In experiments on Ca2N (R-3m), the volume is 24.02 Å³/atom (298 K, diffraction).
Q: What does MACE-MPA-0 (machine-learned potential) give for dicalcium nitride (Ca<sub>2</sub>N) (#166)?
A: The mean atomic volume is 23.5 Å³ per atom.

Task: estimate the PET-OMat-S (machine-learned potential) result for Pd<sub>4</sub>AuAgSn<sub>4</sub> (#6).
Answer: E<sub>form</sub> -0.38 eV/atom

Q: What does WC give for a (11-20) slab of Cd<sub>2</sub>HgS<sub>2</sub>Se (#156) (8.6-Å-thick slab)?
A: The electron affinity (EA) is 4.64 eV.

Task: estimate the GGA-PBE result for a neutral oxygen vacancy (VO) (next to 1 Ge and 2 Si) in ordered Ge<sub>0.5</sub>Si<sub>0.5</sub>O<sub>2</sub> (#65) (in-plane biaxial strain of +2%, (001)-oriented ({001} in the tetragonal setting), supercell size 24 atoms, elemental reference states) (remark: doubtful: it includes the strain energy of another functional's geometry).
Answer: defect formation enthalpy ΔH<sub>f</sub> 4.38 eV

Task: estimate the r²SCAN+D3(BJ) result for the (100) surface of Ag3Sn (Pmmn) (4.7 Å film).
Answer: average DOS within approximately ±0.2 eV of the Fermi level 0.460 states/eV per atom

Task: estimate the GGA-PBEsol result for a neutral manganese vacancy (VMn) in pyrochlore Y<sub>2</sub>Mn<sub>2</sub>O<sub>7</sub> (44 atoms/cell).
Answer: mean radial displacement of the defect's first coordination shell (positive outward) 0.182 Å and displacement d<sub>max</sub> of the most displaced host atom 0.224 Å

Q: What does GGA-PBEsol give for neutral silicon on the germanium site (SiGe) (site 8 of 15) in ordered Ge<sub>0.9375</sub>Si<sub>0.0625</sub> (#6) (32-atom cell, Si-rich growth conditions) (remark: doubtful)?
A: The defect formation enthalpy ΔH<sub>f</sub> is 0.09 eV.

Task: estimate the GGA-PBEsol result for a (11-20) slab of Ti<sub>2</sub>Pt<sub>2</sub>GeSi (#160) (4.2-Å-thick slab).
Answer: workfunction 4.23 eV

Q: What does GGA-PBE give for the (001) surface of FeB (Cmcm) (8.9 Å film)?
A: The average DOS within approximately ±0.2 eV of the Fermi level is 0.776 states/eV per atom, the spin polarisation near the Fermi level is -54.17 % and the largest on-site spin moment is 1.699 Bohr magnetons.

Task: estimate the WC+SOC result for a sheet of CoSBr (#59) (1 layer thick).
Answer: calculated bandgap energy 0.00 eV

Q: What does GGA-PBEsol give for a (001) slab of rutile hafnium oxide (#136) (8.0-Å-thick slab)?
A: The ionization potential (IP) is 5.23 eV.

Task: estimate the LAK result for a (110) slab of Cd<sub>3</sub>SSe<sub>2</sub> (#36) (4.2-Å-thick slab).
Answer: electron affinity (EA) 3.70 eV

Q: What does GGA-PBE give for lead on a lattice site (PbGa) in gallium-I (doped with 3.12% lead and biaxially strained by +2.4% in the (100) plane)?
A: The a is 4.628 Å, the length of lattice vector b is 7.944 Å, the cell length c is 4.685 Å, the ⟨d<sub>NN</sub>⟩ (dopant site, 7-fold coordination) is 2.996 Å and the change in average atomic volume is 2.718 %.

Q: What does vdW-DF-C09 give for a (111) film of LiAu<sub>3</sub> (ca. 9 Å thick, outermost gold exchanged for aluminum)?
A: The calculated bandgap energy is 0.00 eV.

Q: What does GGA-PBE give for a sheet of Sn<sub>2</sub>Ge<sub>2</sub>H (Cl-terminated in place of the outermost H)?
A: The calculated bandgap energy is 0.00 eV.

Q: What does optB88-vdW give for Te5S3 (Pm-3m)?
A: The bulk modulus K is 59 GPa.